Calculated properties

GW (G₀W₀@PBEsol) predicts that monoclinic Al3 Ga2 In1 N6 (No. 8) (+1.5% axial strain in the [100] direction) has a calculated smallest direct gap of 3.563 eV.
DFT (PBEsol) predicts that wurtzite cadmium(II) telluride (+1% biaxial strain parallel to (0001), zero out-of-plane strain) has a calculated smallest direct gap of 0.643 eV. In the lab, CdTe (P63mc) shows a band gap of 1.47 eV (film, UV-Vis absorption).
rVV10 predicts that WMoSTe3 (P3m1) (+2.4% shear strain between [11-20] and [0001]) has a calculated smallest direct gap of 0.662 eV.
HSE06+D3(BJ) predicts that rhombohedral As2 In5 P3 (No. 160) has a calculated smallest direct gap of 0.623 eV. Measurements on As2 In5 P3 (alloy, F-43m) find a band gap of 0.93 eV (film, 4 K, photoluminescence).
HSE06@PBE predicts that monoclinic Ge1 N4 Si2 (No. 6) (sheared by +4.5% between the [010] and [100] axes) has a calculated smallest direct gap of 5.143 eV.
GW (G₀W₀@LDA) predicts that B2 rubidium iodide has a calculated smallest direct gap of 5.482 eV. In experiments on RbI (rocksalt, Fm-3m), the band gap is 6.1 eV.
DFT (r2SCAN) gives PbSb2O6-type calcium metaantimonate (No. 162) (+2.4% (10-10) biaxial strain) a calculated smallest direct gap of 3.628 eV.
GW (G₀W₀@PBE) gives Al2AsSb (P-4m2) (+1% uniaxial strain along [110]) a calculated smallest direct gap of 1.170 eV.
HSEsol gives tetragonal In1 N3 Sc2 (No. 139) (+1.5% axial strain in the [110] direction) a calculated smallest direct gap of 1.584 eV.
GW (G₀W₀@PBE) predicts that orthorhombic PbSe (lead monoselenide) (No. 63) has a calculated smallest direct gap of 1.099 eV. Experiment gives PbSe (rocksalt, Fm-3m) a smallest direct gap of 0.29 eV (300 K, direct).
HSE06@PBE predicts that orthorhombic Na2 Nb1 O6 Ta1 (No. 25) (at a pressure of 12 GPa) has a calculated smallest direct gap of 4.141 eV.
GW (G₀W₀@PBE) predicts that InGa3S4 (P3m1) (+2% biaxial strain in the (0001) plane) has a calculated smallest direct gap of 1.871 eV.
GLLB-SC gives trigonal Hf1 S4 Zr1 (No. 164) (-1.6% axial strain in the [1-100] direction) a calculated smallest direct gap of 2.400 eV.
hybrid DFT (HSE06) gives rhombohedral ScAlO3 (scandium orthoaluminate) (No. 155) (at a pressure of 8 GPa) a calculated smallest direct gap of 6.556 eV.
PBE0@PBE gives 3R-MoSe2 (R3m) a calculated smallest direct gap of 2.617 eV. In experiments on MoSe2 (P63/mmc), the smallest direct gap is 1.55 eV (single crystal, 300 K, A exciton transition energy, exciton binding not added, piezoreflectance).
DFT-LDA predicts that cubic caesium lead fluoride (No. 221) (-0.75% (001) biaxial strain) has a calculated smallest direct gap of 2.455 eV.